Crystal  Symmetry  Case  Method  Remark  Result  measured
rutile O₂Sn  #136  -  LDA  without LO-TO splitting  highest phonon wavenumber at q = 0 (without LO–TO splitting) 749 cm⁻¹  highest zone-centre phonon = 776 cm⁻¹ (rutile, single crystal, B2g, Raman)
AlGa₂PSb₂  #156  -  PBEsol  -  D(E) averaged from about 0.2 eV below to about 0.2 eV above EF 0.049 states/eV per atom  -
N₃TaW₂  #8  -  revTPSS  -  D(E) averaged from about 0.2 eV below to about 0.2 eV above EF 0.434 states/eV per atom  -
AlGaN₄Y₂  #8  -  HSE06@PBE  -  theoretical minimum direct energy gap 2.506 eV  -
NbO₄Y  #115  at 5 GPa  WC  -  theoretical minimum direct energy gap 2.107 eV  NbO4Y (monoclinic fergusonite, C2/c) at ambient pressure: band gap = 4.55 eV (powder, UV-vis diffuse reflectance)
K2PbSnO3  C2  +1% biaxial strain in the (001) plane  PBE+D3(BJ)  -  energy difference ΔE with respect to the unstrained lattice 0.645 meV per atom; mean biaxial stress (tension positive) 0.480 GPa  -
B₃Ga₂InN₆  #146  at 3 GPa  rev-vdW-DF2  -  lattice parameter a 5.000 Å; unit-cell edge length c 18.34 Å; crystallographic density Dx 4.651 g/cm^3; ⟨dNN⟩ 1.577 Å; ⟨dNN⟩ (In site, 3-fold coordination) 2.085 Å  -
WHfSe2Te2  P-6m2  -  PBE+D3(BJ)  -  D(E) averaged from about 0.2 eV below to about 0.2 eV above EF 0.578 states/eV per atom  -
PbFCl-type FISr  -  -  LDA (VWN)  -  electron effective mass m* 0.29 m₀  -
MoS₄W  #164  (0001) in-plane biaxial strain of +1%  PBE+D3(BJ)  -  energy difference ΔE with respect to the unstrained lattice 2.889 meV per atom; mean biaxial stress (tension positive) 2.835 GPa  -
defect chalcopyrite CdGa₂Se₄  -  -  PBE  -  crystallographic density Dx 4.988 g/cm^3; ⟨dNN⟩ 2.488 Å; lattice parameter a 5.867 Å; unit-cell edge length c 10.98 Å; ⟨dNN⟩ (Se site, 3-fold coordination) 2.531 Å  density = 5.32 g/cm³ (defect chalcopyrite), a = 5.743, c = 10.73 Å (defect chalcopyrite, 298 K)
post-perovskite Ga₂O₃  -  -  PBE  doubtful: it includes the strain energy of another functional's geometry  ΔEf -1.54 eV atom⁻¹  Ga2O3 (C2/m): formation enthalpy = -256 kcal/mol
CsRbTiCl6  F-43m  -  PBE  -  G_VRH 4.79 GPa; E_Hill 12.34 GPa; C11 14.67 GPa; C12 7.23 GPa; C44 5.67 GPa  -
Cs2FCl  R-3m  +1.2% biaxial strain in the (0001) plane  r2SCAN  -  lattice parameter a 4.592 Å; unit-cell edge length c 22.61 Å; crystallographic density Dx 3.862 g/cm^3; ⟨dNN⟩ 3.174 Å; shortest bond length from Cl to its first coordination sphere 3.439 Å; longest center-to-vertex distance in the Cl coordination polyhedron 3.439 Å  -
WC-type NNb  #187  -  PBE  -  ΔEf -1.17 eV atom⁻¹  NNb (phase not stated): formation enthalpy = -59 kcal/mol (298 K)
Pb7S6Se  C2/m  -  r2SCAN  doubtful  hole eff. mass (directional harmonic avg.) 0.148 m₀  -
Al₄AsPSb₂  #8  -  PET-OMAD-S (machine-learned potential)  -  G_VRH 32.63 GPa; E_Hill 83.15 GPa; ν_VRH 0.274; Vickers hardness (empirical model) 4.928 GPa; longitudinal wave speed cL in a polycrystal 5.261 km/s; aggregate shear-wave velocity VS 2.936 km/s  -
BaHfNbO₆Sr  #216  -  r2SCAN  -  D(E) averaged from about 0.2 eV below to about 0.2 eV above EF 0.230 states/eV per atom  -
MoN₂W  #156  applied [1-100]–[11-20] shear of +3%  PBEsol  -  D(E) averaged from about 0.4 eV below to about 0.4 eV above EF 0.384 states/eV per atom; energy difference ΔE with respect to the unstrained lattice 5.910 meV per atom; shearing stress (τ) 6.321 GPa  -
Co₃Cu₂Fe₂Pt₇  #99  -  PW91  -  theoretical energy band gap 0.00 eV  -
Pd2BiSn  P-6m2  -  LAK  -  density of states at the Fermi energy 0.391 states/eV per atom; mean Fermi speed 8.368 10⁵ m/s  -
Pt2P  P4/nmm  -  SevenNet-l3i5 (machine-learned potential)  doubtful: it relaxed to a cell whose proportions differ from the given one's by over 8%  ΔEf -0.31 eV atom⁻¹  -
Ge₄Si₃Sn  #38  -  HSE06  -  theoretical minimum direct energy gap 0.724 eV  -
AlBN₂  #8  (100) in-plane biaxial strain of -1.6%  GW (G₀W₀@PBE)  -  theoretical minimum direct energy gap 5.198 eV  -